Computed values

[r²SCAN+rVV10, for the best-conducting or the mean polarisation] Zr2S (space group P-3m1) (remark: above a zero of ε1 at 1.82 eV that is too damped to count): first plasmon energy Ep (best-conducting or mean polarisation) = 15.42 eV
[r²SCAN, from the optical spectrum] CdPdIr2O6 (space group Cmmm): free-carrier plasma frequency ωp = 0.84 eV
[r²SCAN, from the optical spectrum] PdPb2 (space group I4/mcm): free-carrier plasma frequency ωp = 5.84 eV
[r2SCAN] o-phosphorus(V) oxide: minimum principal piezoelectric strain coefficient for a field along the polar axis = -2.6 pC/N, maximum shear-mode piezoelectric charge coefficient = 36.4 pC/N, largest squared coupling factor of the thickness-shear mode = 18.2 %
[Boltzmann equation in PET-MAD (on a structure that the potential relaxed and DFT didn't)] chalcopyrite copper aluminum sulfide, temperature: 300: cutoff MFP giving half of the total lattice thermal conductivity at room temperature by the BTE with a machine-learned force field = 193.0 nm
[r²SCAN+D4] YHS (space group P-6m2): calculated density = 4.49 g cm⁻³, decomposition energy (negative if stable) = -89 meV per atom
[r²SCAN+rVV10] Cs2SnH2Cl4 (space group C2/m): magnetic moment per atom = 0.0 μB per atom
[r²SCAN+rVV10] Cd3Si6P8 (space group P4332): formation energy = -0.2 eV atom⁻¹
[r²SCAN+rVV10] Sr3In3N (space group Cmcm): atomic volume = 27 Å³/atom
[HSE06] LuOBr (lutetium oxide bromide) (space group P4/nmm): computed energy band gap = 5.5 eV
[r²SCAN+rVV10] pyrite-type rhodium ditelluride: formation energy = -0.5 eV atom⁻¹
[r2SCAN] Mg2TiGeO6 (space group R3): formation energy = -2.8 eV atom⁻¹
[r²SCAN's bands with HSE06's correction to the gap (without spin-orbit coupling)] cubic perovskite rubidium magnesium hydride, temperature: 300, carriers: holes, doping: 19: computed band gap of the band structure used = 3.24 eV
[r2SCAN] LiCu2Si (space group Fm-3m): magnetic moment per atom = 0.0 μB per atom
[r2SCAN] Ba2Sr2Ti3GeO12 (space group R-3m): clamped-ion dielectric permittivity ε(∞) = 4.86, lowest zone-center optical phonon frequency = -54 1/cm, highest Γ-point phonon frequency including LO–TO splitting = 854 1/cm
[r2SCAN] BeB2 (beryllium diboride) (space group P63mc): calculated density = 2.22 g cm⁻³, cohesion energy = 5.44 eV atom⁻¹, electronic DOS g(EF) = 0.079 per eV per atom [measured: BeB2 (phase not stated): density = 2.42 g/cm³ (pycnometry)]
[G₀W₀@r²SCAN] beta-InSe (space group P63/mmc), start: r²SCAN: minimum direct band gap Eg (G0W0 on r2SCAN) = 1.47 eV, energy difference between the lowest direct and fundamental quasiparticle gaps (G₀W₀, r²SCAN starting point) = 0.00 eV [measured: band gap = 1.34 eV (single crystal, 17 K, optical absorption edge)]
[r2SCAN] CuPaCl6 (space group R3): magnetic moment per atom = 0.0 μB per atom
[PBEsol] ThU3B8 (space group P6/mmm): magnetic moment per atom = 0.0 μB per atom
[r2SCAN] ε-tantalum mononitride (space group P-62m): phonon-limited resistivity along the most conductive direction at room temperature = 11.36 μΩ cm, ratio of the largest to the smallest principal resistivity = 1.05, phonon-limited resistivity at 77 K from the Ziman formula (r2SCAN) = 1.19 μΩ cm, r2SCAN phonon-limited TCR at room temperature = 0.436 % per K, electron transport lifetime τtr at room temperature (Drude model, r2SCAN) = 40.5 fs, ħω_p (r²SCAN) = 3.24 eV
[a calculation of effective masses (r²SCAN on HSE06+D3's structure, without spin-orbit coupling)] Cd3S2Br2 (space group R-3m): effective hole mass mh* along the direction of smallest mass = 0.89 m_0, hole effective mass in the heaviest direction = 13.56 m_0, splitting between the top two valence bands at the VBM = 0.00 eV, smallest splitting between the lowest and next conduction bands near the conduction band minimum = 1.72 eV, closest approach in energy of the top valence band to the next lower band around the VBM = 0.00 eV
[r²SCAN+rVV10] Cs6Ca5In4Cl20 (space group P1): calculated density = 3.06 g cm⁻³, decomposition energy (negative if stable) = 62 meV per atom, cohesion energy = 3.74 eV atom⁻¹
[G₀W₀@r²SCAN] alpha-GeTe (space group R3m), start: r²SCAN: minimum direct band gap Eg (G0W0 on r2SCAN) = 0.98 eV, energy difference between the lowest direct and fundamental quasiparticle gaps (G₀W₀, r²SCAN starting point) = 0.18 eV
[r²SCAN+rVV10] KPb3SbTe5 (space group R3m) (remark: without LO-TO splitting): highest-frequency Γ mode without LO–TO splitting = 154 1/cm